Computed values

PBEsol gives calcium at the strontium position in SrSnO<sub>3</sub> in #74 (1 in every 6 substituted) a theoretical largest energy gap near the Fermi level of 1.964 eV and a theoretical energy of the lowest unoccupied state relative to the highest occupied state of 1.964 eV. When undoped SrSnO3 (Pnma) is measured, the band gap is 4.1 eV.